Simulation summary

Crystal; Space group; Case; Method; Remark; Result; measured
(110) Ti2CN surface; P4/mmm; 6.4-Å-thick slab; r²SCAN; -; work function 3.4 eV; -
Sc2Ge2Te5; P-3m1; Te-site I (ITe) (next to 6 Ge), 1 out of 20; rev-vdW-DF2; -; "lattice constant a 4.173 Å; mean distance from the doped site to its 6 nearest neighbours 3.109 Å; change in volume per atom 0.746 %"; -
alpha-MnTe; P63/mmc; -; PBE; not the ground state; volume 23 Å³ per atom; volume 24.89 Å³/atom (diffraction)
WNb; -; (100)-cut slab, roughly 10 Å in thickness, outermost Nb sites occupied by Ni; optB88-vdW; -; theoretical band gap 0.0 eV; -
Hf2Zr3CN4; Cm; neutral Zr vacancy (VZr) (site 1 of 3), 30-atom simulation cell, with respect to the elemental phases; optB88-vdW; doubtful: it includes the strain energy of another functional's geometry; formation energy 5.4 eV; -
(100) D023 zirconium trialuminide surface; -; 8.0-Å-thick slab; EAM (force field); -; surface energy 1.0 J/m²; -
O3-lithium cobalt dioxide; -; neutral Li vacancy (VLi), 28-atom simulation cell; r2SCANh; -; "theoretical widest gap near the Fermi level 2.499 eV; theoretical gap between filled and empty levels 0.000 eV; net spin moment of the cell 1 μB; largest spin moment on one atom 0.114 μB"; -
Li9Bi2Sb; Immm; -; HSE06@PBE; -; theoretical smallest direct gap 1.055 eV; -